Task: estimate the HSE12s result for CaSc4Pd5 [P4/mmm].
Answer: calculated VBM–CBM gap 0.00 eV

Task: estimate the HSE12s result for a Ru$_4$YP$_2$(001) slab [P4$_2$/mnm] (t$_{film}$ = 7.5 Å).
Answer: calculated VBM–CBM gap 0.00 eV

Q: What does HSE06 give for Ni$_6$PdFe$_2$ [C2/m]?
A: The calculated VBM–CBM gap is 0.00 eV.

Q: What does HSE03 give for a dichromium carbide(11-20) slab [R-3m] (t$_{film}$ = 4.1 Å)?
A: The calculated VBM–CBM gap is 0.00 eV.

Task: estimate the HSE06 result for a CuMg$_4$O$_5$(110) slab [I4/mmm] (t$_{film}$ = 8.4 Å) (remark: doubtful).
Answer: calculated VBM–CBM gap 0.53 eV

Q: What does r2SCAN+D3(BJ) give for a 2D slab of Zr$_3$S$_3$Se$_2$Te [Cm] (1-layer slab)?
A: The calculated VBM–CBM gap is 0.33 eV.

Task: estimate the N12-SX result for a CoSr$_3$C$_3$N$_3$(0001) slab [P6$_3$/m] (t$_{film}$ = 5.3 Å).
Answer: calculated VBM–CBM gap 0.82 eV

Q: What does HSE03 give for Pt$_2$Nb$_3$Ta$_3$ [R32]?
A: The calculated VBM–CBM gap is 0.00 eV.

Task: estimate the PBEsol+DMFT result for Fe$_2$BaH$_6$ [P6/mmm].
Answer: calculated VBM–CBM gap 0.00 eV

Task: estimate the HSE12s result for ZnCoIr$_2$ [I-4m2].
Answer: calculated VBM–CBM gap 0.00 eV

Q: What does rVV10 give for a sheet of SnBiSbTe4 [P2/m] (1 layer)?
A: The calculated VBM–CBM gap is 0.69 eV.

Q: What does mTASK give for Au$_2$NiSc$_3$ [P-3m1]?
A: The calculated VBM–CBM gap is 0.00 eV.

Q: What does HSEsol give for a GaAuMg$_2$Sr(100) slab [I4mm] (t$_{film}$ = 4.4 Å)?
A: The calculated VBM–CBM gap is 0.00 eV.

Task: estimate the r2SCAN result for a (001) film of CoCr2Te4 (about 12 Å thick (on the ordered crystal's own axes), with Se for the outermost Te).
Answer: calculated VBM–CBM gap 0.00 eV

Task: estimate the r2SCAN result for an AgZrMg(101) slab [P4/nmm] (t$_{film}$ = 12.6 Å).
Answer: calculated VBM–CBM gap 0.00 eV

Q: What does HISS give for a (001) film of Ca3InGa (about 8 Å thick ({110} on the underlying tetragonal axes), with Y for the outermost Ca)?
A: The calculated VBM–CBM gap is 0.00 eV.

Q: What does r2SCAN give for Au$_4$CuPd$_3$ [Cmmm]?
A: The calculated VBM–CBM gap is 0.00 eV.

Q: What does TASK give for a PdSrSb(100) slab [I4$_1$md] (t$_{film}$ = 4.5 Å)?
A: The calculated VBM–CBM gap is 0.00 eV.

Task: estimate the HSE06 result for a Bi$_2$UO$_6$(11-20) slab [P-3m1] (t$_{film}$ = 5.8 Å).
Answer: calculated VBM–CBM gap 3.58 eV

Q: What does HSE06 give for a CdAuKS$_2$(010) slab [P2/c] (t$_{film}$ = 16.0 Å)?
A: The calculated VBM–CBM gap is 3.03 eV.

Task: estimate the HSE06 result for Sc$_6$As$_2$SeS [Pm].
Answer: calculated VBM–CBM gap 0.00 eV

Q: What does PBEsol give for the (11-20) surface of Ru5Ni2 [R-3m] (6.6 Å film)?
A: The calculated VBM–CBM gap is 0.00 eV.

Task: estimate the HISS result for a sheet of Hf2SnS5Se [Cm] (1 layer).
Answer: calculated VBM–CBM gap 1.95 eV

Task: estimate the HISS result for a Rh$_8$Nb(100) slab [I4/mmm] (t$_{film}$ = 8.1 Å).
Answer: calculated VBM–CBM gap 0.00 eV

Q: What does r2SCAN give for a BiCuBa(100) slab [I4$_1$md] (t$_{film}$ = 9.4 Å)?
A: The calculated VBM–CBM gap is 0.00 eV.

Experiment gives ZrSe2 (P-3m1) a band gap of 1.1 eV (film, doped, 1 layer, 300 K, ARPES).
Task: estimate the HSE12 result for a 2D slab of zirconium diselenide [P6$_3$mc] (1-layer slab).
Answer: calculated VBM–CBM gap 1.45 eV

Task: estimate the HSE06 result for Sn$_2$SrCs$_2$Se$_4$ [C2/m].
Answer: calculated VBM–CBM gap 1.23 eV

Task: estimate the r2SCAN result for a (110) film of MnAl4 (about 9 Å thick ({210} on the underlying cubic axes)).
Answer: calculated VBM–CBM gap 0.00 eV

Q: What does r2SCAN give for a Sn$_4$AgCo$_2$(10-11) slab [R-3m] (t$_{film}$ = 10.7 Å)?
A: The calculated VBM–CBM gap is 0.00 eV.

Task: estimate the HSE06 result for Pt$_3$SrSi$_2$ [P6$_3$/mmc].
Answer: calculated VBM–CBM gap 0.00 eV

Task: estimate the LDA result for a Zn$_3$YMg$_3$(0001) slab [P6$_3$/m] (t$_{film}$ = 9.1 Å).
Answer: calculated VBM–CBM gap 0.00 eV

Q: What does GW (G₀W₀@r2SCAN) give for Mo$_2$CuYO$_8$ [P-1] (remark: doubtful: the cell's symmetry or starting geometry may have kept it from a lower structure)?
A: The calculated VBM–CBM gap is 1.58 eV.